Calculated properties

Calculations on Cu3Au (space group Pmm2, No. 25) with r2SCAN yield a volume of 13.2 Å³ per atom. As measured, Cu3Au (Pm-3m) has a volume of 13.08 Å³/atom (diffraction).
With rev-vdW-DF2, we obtain for VTe2 (space group R3m, No. 160) a net magnetic moment of 0.28 μB per atom.